Computed values

formula & space group & case & theory & remark & result & observed \\
\hline
CdLaSi & P6_3/mmc & - & PET-OMat-S (machine-learned potential) & - & elastic stiffness c44 50.96 GPa; ν_VRH 0.255; polycrystalline longitudinal elastic wave velocity vl 4.176 km s⁻¹; polycrystalline transverse sound velocity 2.395 km s⁻¹; Debye temperature from elastic wave velocities 270.9 K & - \\
AlGa2N3 & I-4m2 & uniaxially strained by +1.6% along [110] & LC-ωPBE & - & calculated VBM–CBM gap 9.2 eV & AlGa2N3 (alloy, P63mc): band gap 4.09 eV (film, photoluminescence peak) \\
Cu2Ta & P6/mmm & - & hybrid DFT (HSE06) & - & bulk modulus K 176 GPa & - \\
Ta2W3IrAl2 & P4mm & - & DFT (r2SCAN) & - & ΔEf -0.1 eV/atom & - \\
chalcostibite copper antimony disulfide & - & uniaxially strained by +0.5% along [001] & DFT-PBEsol & - & lowest optical-branch frequency at the BZ center (negative for an imaginary mode) 31.07 1/cm; orientation-averaged phonon thermal conductivity at 300 K 3.300 W m-1 K-1; Tr(κL)/3 at 300 K with zero isotopic mass variance 3.312 W m-1 K-1 & unstrained CuSbS2 (Pnma): thermal conductivity 1.5 W/(m K) (300 K) \\
SnPbSeS & Pmm2 & biaxial ε∥ = +2%, (100) plane & DFT (r2SCAN) & - & energy difference ΔE with respect to the unstrained lattice 5.478 meV atom⁻¹; average in-plane stress (σxx + σyy)/2 (tensile > 0) 1.512 GPa & - \\
Na2CdGeSeS3 & Cm & - & DFT (r2SCAN) & - & ΔEf -0.9 eV/atom & - \\
Na2CsSb & R3m & - & hybrid DFT (HSE06) & - & average electron effective mass 0.16 m0 & - \\
CoHfSrAs2 & I-4m2 & - & DFT-PBEsol & - & calculated VBM–CBM gap 0.0 eV & - \\
Sn6O & P-31m & - & DFT-PBEsol & - & ΔEf -0.2 eV/atom & - \\
AgYSeS & P3m1 & +1% (0001) biaxial strain, out-of-plane dimension fixed & BLYP & - & calculated minimum direct band gap 1.714 eV & - \\
BSi2As & I-42d & 3 GPa & hybrid DFT (HSE06) & - & mean atomic volume 16 Å³/atom & - \\
Sn2AgLi3O6 & P2_1 & - & CAM-B3LYP & - & calculated minimum direct band gap 4.910 eV & - \\
GaPtW6 & Pm-3 & - & DFT-PBEsol & - & resistivity ρ at 300 K 39 μΩ-cm & - \\
SnSiC3 & R-3m & - & SCAN & doubtful: it includes the strain energy of another functional's geometry & ΔEf 0.8 eV/atom & - \\
zinc hexafluorozirconate & R-3 & uniaxially strained by +0.8% along [0001] & HLE16 & - & calculated VBM–CBM gap 6.9 eV & - \\
Al3InAg & I4mm & - & DFT-PBEsol & - & ρ_calc 5.225 g cm⁻³; mean distance to the closest neighbouring atom 2.683 Å; average distance from Ag to its 5 nearest neighbors 2.617 Å & - \\
GaIrRuTi & F-43m & - & PET-OMAD-S (machine-learned potential) & - & mean atomic volume 14 Å³/atom & - \\
SnLa3O & Pm-3m & - & SevenNet-l3i5 (machine-learned potential) & - & mean atomic volume 26 Å³/atom & - \\
Cu7Au & Fm-3m & - & AM05 & - & ΔEf 0.0 eV/atom & - \\
Pb3STeSe & Cmcm & - & TPSS & doubtful: it includes the strain energy of another functional's geometry & ΔEf -0.5 eV/atom & - \\
chalcopyrite beryllium silicon nitride & I-42d & 10 GPa & HSE06+BSE & - & n_BSE(589 nm) 2.152 & - \\
TiLi2Na2O4 & C2/m & - & TASK & - & calculated VBM–CBM gap 3.5 eV & - \\
CuIrV2 & P4/mmm & - & MACE-MPA-0 (machine-learned potential) & - & bulk modulus K 182 GPa & - \\